- La3Os (Pnma): DFT (r2SCAN) E_form -0.17 eV atom⁻¹
- Ge2MoO5 (#14): DFT (r2SCAN) E_form -1.64 eV atom⁻¹
- Pd2Ga(210) (#62): DFT (r2SCAN) WF 4.70 eV
- orthorhombic Fe3B (Pnma), (021) surface: DFT (r2SCAN) WF 4.43 eV
- BaW2O4(AsO4)2 (#14): Boltzmann equation in r2SCAN coherence fraction κC/(κP + κC) at 300 K from r2SCAN BTE calculations 12.31 %, κL,max/κL,min at 300 K (r2SCAN, BTE) 2.11, r2SCAN BTE phonon thermal conductivity κph in the direction of poorest heat conduction at 300 K 1.59 W/m·K, ⟨Γ/ω⟩ (phonon BTE, r2SCAN, 300 K) 1.98 %, mean phonon thermal conductivity at 300 K calculated with the r2SCAN functional 2.27 W/m·K
- Tc2RuAl2B2 (Cmmm): DFT (r2SCAN) computed E_gap 0.00 eV
- ordered Mg0.5Zn0.5O (#156): DFT (r2SCAN) modulus of rigidity (G) 46 GPa, E 125 GPa
- Ti2Nb2C3(001) (#12): DFT (r2SCAN) γ_surf 2.57 J m⁻²
- orthorhombic perovskite TmRhO3(021): r2SCAN+rVV10 γ_surf 2.33 J m⁻²
- PbIn2Te2Se2 (#66): r2SCAN+rVV10 volume per atom 31.5 Å^3/atom
- ordered Cd0.2Zn0.8Se (#119): r2SCAN+rVV10 computed E_gap 1.59 eV [measured: Cd0.2Zn0.8Se (alloy, zincblende, F-43m): band gap = 2.37 eV (film, 300 K, spectroscopic ellipsometry)]
- Sr2MgGe3 (#62): DFT (r2SCAN) modulus of rigidity (G) 18 GPa, E 47 GPa
- Zr2GaN (#194): DFT (r2SCAN) volume per atom 16.1 Å^3/atom
- NbMnB3 (Cmcm): DFT (r2SCAN) volume per atom 9.0 Å^3/atom
- X1-gadolinium oxyorthosilicate: DFT (r2SCAN) (remark: the magnetic order is undecided) magnetic moment per atom 0.00 μB/atom
- KSnO2(101) (#14): r2SCAN+rVV10 (remark: perhaps lowered by a distortion) γ_surf 0.39 J m⁻²
- CuIn3Sb2Te2 (P-4m2), carriers: electrons: HSE06 with spin-orbit coupling where it matters, at 300 K HSE06 electron DOS mass 0.04 mₑ
- IrPt2Au (#123): DFT (r2SCAN) magnetic moment per atom 0.00 μB/atom
- YRhSi (#62): DFT (r2SCAN) E_form -1.11 eV atom⁻¹
- LiMn2(PO4)(P2O7) (#5): DFT (r2SCAN) bulk modulus 73 GPa
- chromia (#167): r2SCAN+U maximum atomic magnetic moment μ_max 2.40 μB, μ_0M_s 0.00 T, FM stabilisation energy against the most favourable competing order -46 meV per magnetic atom [measured: ordered moment = 2.48 μB (for Cr, spherical neutron polarimetry)]
- TiTa4W3 (#160): DFT (r2SCAN) magnetic moment per atom 0.00 μB/atom
- lead diselenide (#140): r2SCAN+rVV10 E_form -0.42 eV atom⁻¹
- half-Heusler yttrium palladium bismuthide: DFT (r2SCAN) E_form -1.04 eV atom⁻¹